BaSr₃Ca₄Sb₄ (Amm2, no. 38)
functional: r2SCAN
remark: doubtful: the gap is so narrow that the bands may be inverted
average electron effective mass: 0.28 m_0

TiFeCoSi (F4̄3m, no. 216), (001)-plane biaxial strain: -0.75%
functional: LDA
remark: doubtful: the smearing may have much effect on the result
net magnetization: 0.22 Bohr magnetons per atom
lab value: unstrained TiFeCoSi (F-43m): saturation moment per atom 0.3108 μB (magnetometry)

Al₃GaTiO₈ (Cm, no. 8)
functional: SevenNet-0 (machine-learned potential)
aggregate shear-wave velocity V_S: 4.372 km s⁻¹
Debye temperature from elastic constants: 657.1 K

AgIn₃ (P4/mmm, no. 123)
functional: PBEsol
length of lattice vector a: 3.228 Å
cell parameter along the c axis: 8.655 Å
crystal density: 8.331 g/cm³
⟨d_NN⟩: 3.037 Å

TiZn₂Si (P4/mmm, no. 123), (001)-plane biaxial strain: +2%
functional: HSE06
calculated bandgap energy: 0.00 eV

cubic BaZrO₃ (Pm3̄m, no. 221)
functional: QSGW
calculated lowest direct band-gap energy E_dir: 5.982 eV
lab value: smallest direct gap 4.86 eV (cubic perovskite, UV-visible transmittance)

RbMgH₃ (R3̄m, no. 166)
functional: PBEsol
ε(0): 8.3

Ta₃VSn₄ (Amm2, no. 38)
functional: PBEsol
density of electronic states g(E) within roughly 0.4 eV on either side of the Fermi level: 0.756 states/eV per atom
isotropic shear modulus μ (Hill approximation): 42.43 GPa
E_VRH: 112.7 GPa
maximum phonon frequency at Γ (simulation cell): 217.4 cm⁻¹
formation energy referenced to the I4/mmm phases of VSn and TaSn: 20.36 meV per atom
polycrystalline Poisson's ratio ν (Hill average): 0.328

Cu₂PS₄ (I4̄2m, no. 121), (001)-plane biaxial strain: +2.4%
functional: r2SCAN
ε_⊥ (normal to the (001) plane): -3.526 %

tetragonal rutile VO₂, biaxially strained by +1.5% in the (110) plane, cell otherwise fixed
functional: SevenNet-0 (machine-learned potential)
total energy per atom referenced to zero strain: 7.579 meV per atom
direction-averaged in-plane stress σ_ip (positive for tension): 6.348 GPa

Ge₇C₉ (P3m1, no. 156)
functional: PET-OMat-S (machine-learned potential)
B_0: 161 GPa

La₂PtCu (Amm2, no. 38), (100)-plane biaxial strain: -3.6%
functional: MACE-MPA-0 (machine-learned potential)
wavenumber of the lowest-lying optical phonon at the Brillouin zone centre (negative if imaginary): 62.98 cm⁻¹

Cu₄Ni₂Sn₃Sb₃ (R32, no. 155), (112̄0)-plane biaxial strain: +3%
functional: r2SCAN
remark: doubtful
total energy per atom referenced to zero strain: 13.95 meV per atom

TiMnCoGe (F-43m)
functional: r2SCAN
length of lattice vector a: 5.768 Å
crystal density: 8.110 g/cm³
⟨d_NN⟩: 2.498 Å

alpha-PbO2-type GeO₂
functional: PBEsol
formation enthalpy: -1.71 eV/atom
lab value: GeO2 (phase not stated): formation enthalpy -580 kJ/mol (298 K)

Na₃Ag₂AuF₆ (C2/m, no. 12)
functional: SevenNet-0 (machine-learned potential)
mean atomic volume: 16.4 Å³ per atom